Computed values

In experiments on TiO2 (phase not stated), the formation enthalpy is -224.6 kcal/mol. At the PBE level, baddeleyite titanium dioxide shows a formation energy of -3.0 eV/atom.
As measured, unstrained InF3 (R-3c) has a band gap of 8.2 eV. According to GW (G₀W₀@PBE), InF3 in Pm-3m (-3.6% biaxial strain in the (001) plane, other dimensions held) has a theoretical smallest direct gap of 8.787 eV.
At the PBEsol level, Cs4 S3 Sn1 Te1 in Cc, No. 9 shows an energy relative to the R3m order of -8.347 meV/atom.
According to optB88-vdW, hexagonal GST124 in R-3m, No. 166 has a mean electron effective mass of 0.12 m_e.
Experimentally, unstrained Mn3O4 (I41/amd) has a volume of 11.16 Å³/atom (diffraction). According to PBEsol, manganese(II,III) oxide (Mn3O4) in Fdd2, No. 43 (-1.6% axial strain in the [001] direction) has a volume of 11 Å³/atom.
At the r2SCAN+rVV10 level, Ga3 S2 Se1 in C2/m, No. 12 ((010)-plane biaxial strain: +1.6%, cell clamped out of plane) shows a hole mass (harmonic mean over directions) of 0.393 m_e.
According to r2SCAN, Mo1 N2 Ti1 in P-6m2, No. 187 has a density of 7.311 g/cm³, a mean distance to the nearest neighbour of 2.142 Å, a lattice constant a of 2.882 Å, a lattice constant c of 5.426 Å and a mean distance from the Mo site to its 6 nearest neighbours of 2.137 Å.
According to PBEsol, Ge1 N4 Si2 in Pm, No. 6 (-3% axial strain in the [010] direction) has a volume of 11 Å³/atom.
At the LDA level, ordered Ga0.5Al0.5P in R3m, No. 160 ((0001) plane strained biaxially by -1.2%) shows a volume of 20 Å³/atom.
At the PBEsol level, Zn3TeO6 in R3 (-1.2% biaxial strain in the (0001) plane) shows a mean electron effective mass of 0.23 m_e.
At the PBEsol level, Sr2CeWS6 in P4/mmm (remark: doubtful) shows a net magnetic moment of 0.1 μB/atom.
According to optB88-vdW, SbTaCl8 in Cmmm (at 1 GPa) has a theoretical smallest direct gap of 1.361 eV.
According to LDA, AlGe2TaO6 in Fm-3m has a mean electron effective mass of 0.27 m_e.
Measurements on As1 Cr2 (P4/nmm) find an ordered moment of 1.2 μB (for Cr, 77 K, Cr II site). At the PBE level, As1 Cr2 in P4/nmm, No. 129 shows a density of states within about 0.4 eV of the Fermi level of 0.905 states/eV per atom and a largest spin moment on one atom of 1.329 μB.
According to PBE, AgSbS2 in R3m has a bulk modulus of 56 GPa.
According to HSE06@PBE, Hg1 Pb6 Se8 Zn1 in P2/m, No. 10 ((001) plane strained biaxially by +2.4%) has a theoretical smallest direct gap of 1.436 eV.
At the PBE level, Cu4In3GaO8 in C2/m (remark: doubtful: it includes the strain energy of another functional's geometry) shows a formation energy of -1.1 eV/atom.
According to LDA, Cd2 I1 P1 in P3m1, No. 156 (remark: doubtful: it includes the strain energy of another functional's geometry) has a formation energy of -0.3 eV/atom.
According to GFN1-xTB (tight binding), ordered In0.75Ga0.25P in R3m, No. 160 (uniaxial [0001] strain of +3%, laterally clamped) has an energy relative to the unstrained cell of 8.555 meV/atom and a uniaxial stress, positive in tension of 3.554 GPa.
According to PBE+D3(BJ), ordered Mg0.25Zn0.75O in Pm, No. 6 (pressure: 4 GPa) has a volume of 12 Å³/atom.
At the r2SCAN level, Ti3Co3Ge2Si in P-6 (+2% biaxial strain in the (0001) plane) shows a theoretical band gap of 0.0 eV.
At the WC level, HfSnO4 in P-4m2 shows a theoretical band gap of 1.7 eV.
According to LDA, Co3Ni4Sn4 in P3m1 has a volume of 14 Å³/atom.
At the PBEsol level, Au1 Bi2 Ni1 Sn6 in C2, No. 5 ((010) plane strained biaxially by -0.75%) shows a longest distance from Ni to its first shell of neighbours of 2.766 Å and a strain normal to the (010) plane of 0.694 %.
According to PBEsol, ordered CdS0.8Se0.2 in Imm2, No. 44 (uniaxial [001] strain of +2.4%, laterally clamped) has a mean distance to the nearest neighbour of 2.555 Å, a shortest distance from Se to its first shell of neighbours of 2.638 Å and a longest distance from Se to its first shell of neighbours of 2.648 Å.
According to vdW-DF-cx, Ge1 O4 Zr1 in P-4m2, No. 115 has a formation energy of -2.5 eV/atom.
According to PET-MAD-S 1.6 (machine-learned potential), Au1 Cl6 Na2 Y1 in Fm-3m, No. 225 has a volume of 30 Å³/atom.
At the HSE06@PBE level, Hf3ZrO8 in P-42m shows a theoretical band gap of 6.4 eV.
According to LDA, lithium niobate (LiNbO3) in C2/m, No. 12 has a mean electron effective mass of 1.22 m_e.
At the PBEsol level, ordered Ta0.5Nb0.5C in P3m1, No. 156 shows a density of states within about 0.4 eV of the Fermi level of 0.336 states/eV per atom.
At the PBE level, tantalum nitride (TaN) in P6_3/mmc, No. 194 (remark: without LO-TO splitting) shows a highest zone-center phonon frequency of 650 cm-1.
According to RPBE, In2Al3P3As2 in R3m (+1.6% biaxial strain in the (0001) plane) has a hole mass (harmonic mean over directions) of 0.219 m_e, an energy relative to the unstrained cell of 5.418 meV/atom and a mean in-plane stress, positive in tension of 2.132 GPa.